## BaPbSSe (R3m), (11-20) surface, 6.8 Å film
HSE06@PBE results
computed bandgap: 1.82 eV

## ZnSiN2 (P3m1), (11-20) surface, 6.1 Å film
PBE0@PBE results
computed bandgap: 3.40 eV

## Cd3Sc (P6_3/mmc)
rev-vdW-DF2 results
computed bandgap: 0.00 eV

## CsCl-type CsH (Pm-3m), (110) surface, 10.9 Å film
HSEsol results
computed bandgap: 2.71 eV
observed: CsH (Fm-3m): band gap 4.4 eV (at zero pressure)

## GeMgO4Zn (Imma)
r2SCAN results
computed bandgap: 2.41 eV

## zabuyelite (dilithium carbonate) (C2/c), (001) face, slab thickness = 11.2 Å
optB88-vdW results
computed bandgap: 5.14 eV
observed: bulk Li2CO3 (C2/c): optical gap 7.5 eV (roughly, between 7.1 and 7.6 eV by the onset's assumed shape, at 295 K, by reflection electron energy loss spectroscopy)

## zirconium titanate (ZrTiO4) (C2/m), (110) face, slab thickness = 11.0 Å
PBEsol results
computed bandgap: 3.29 eV
observed: bulk ZrTiO4 (alloy, Pbcn): band gap 3.65 eV (diffuse reflectance at room temperature)

## Al2SSe (R3m), 2D slab, 2-layer slab
optB88-vdW results
computed bandgap: 1.78 eV

## Hf2N2O (C2/c)
PBE0@PBE results
computed bandgap: 4.02 eV

## α-magnesium dichloride (R-3m), 2D slab, 1-layer-thick film
WC results
computed bandgap: 6.10 eV
observed: bulk MgCl2 (R-3m): band gap 9.2 eV

## aluminium oxyfluoride (AlOF) (Pmmn)
PBE0@PBE results
computed bandgap: 8.12 eV

## AlIn3N4 (11-20) surface (P3m1), slab thickness = 8.6 Å
PBEsol results
computed bandgap: 0.62 eV

## hafnium dioxide (HfO2) (Pca2_1)
r2SCAN results
computed bandgap: 4.95 eV
observed: HfO2 (phase not stated): band gap 5.8 eV

## fergusonite LaNbO4 (C2/c)
HSE06 results
computed bandgap: 5.17 eV
observed: band gap 4.35 eV (monoclinic fergusonite, powder, UV-vis diffuse reflectance)

## α-germanium(II) sulfide, 2D slab, 3-layer slab
HSE06@PBE results
computed bandgap: 1.96 eV
observed: GeS (Pnma): band gap 1.6 eV (nanostructure, 60 layers, absorption edge)

## O4RuW (100) surface (Cmmm), slab thickness = 6.8 Å
RPBE results
computed bandgap: 0.00 eV

## Cd3S2Se2Zn (Pmm2)
HSE06@PBE results
computed bandgap: 1.62 eV

## aluminium tantalate (AlTaO4) (C2/m), (100) face, slab thickness = 5.8 Å
HSE06@PBE results
computed bandgap: 6.35 eV

## Ta (Im-3m), (111) surface, 7.6 Å film
PBE results
computed bandgap: 0.00 eV
observed: bulk Ta (Im-3m): band gap 0 eV (a metal, no gap)

## PtCu, (11-20) film, about 10 Å thick ({110} on the underlying cubic axes)
AM05 results
computed bandgap: 0.00 eV

## SnSiO4 (C2221), (110) surface, 5.1 Å film
HSE06@PBE results
computed bandgap: 4.42 eV

## cobalt metal (Co), (111)-oriented film, ca. 14 Å thick, outermost cobalt exchanged for rhodium
PBE results
computed bandgap: 0.00 eV

## MgO5Zn4 (Cm)
PBE+D3 results
computed bandgap: 1.08 eV
observed: Mg0.2Zn0.8O (wurtzite, P63mc): band gap 3.58 eV (film, 300 K, UV-Vis transmittance and reflectance)

## CuPt-ordered GaInSb2 (11-20) surface, slab thickness = 4.5 Å
PBE+D3(BJ) results
computed bandgap: 1.03 eV
observed: bulk Ga0.5In0.5Sb (alloy, F-43m): band gap 0.34 eV

## magnesium telluride (MgTe), (10-10)-oriented film, ca. 7 Å thick, outermost tellurium exchanged for selenium
PBE+D3(BJ) results
computed bandgap: 1.62 eV

## AlGaIn2S2Se2 (Pm)
HSE06+D3(BJ) results
computed bandgap: 1.84 eV

## N2NbTa (11-20) surface (P-6m2), slab thickness = 5.9 Å
LDA results
computed bandgap: 0.00 eV

## Ta2O5 (Pmmn)
RPBE results
computed bandgap: 2.02 eV
observed: Ta2O5 (phase not stated): band gap 4.0 eV (approximate)

## Bi4SSb4Se7Te4, 2D slab
PBEsol results
computed bandgap: 0.88 eV

## bcc elemental iron (111) surface, slab thickness = 7.4 Å
PBE results
computed bandgap: 0.00 eV
observed: bulk Fe (Im-3m): band gap 0 eV (a metal, no gap)

## CN2Nb2Zr (001) surface (I4/mmm), slab thickness = 20.0 Å
PBE results
computed bandgap: 0.00 eV

## S4SnZr (P2/m), 2D slab, 1-layer-thick film
HSE03 results
computed bandgap: 0.91 eV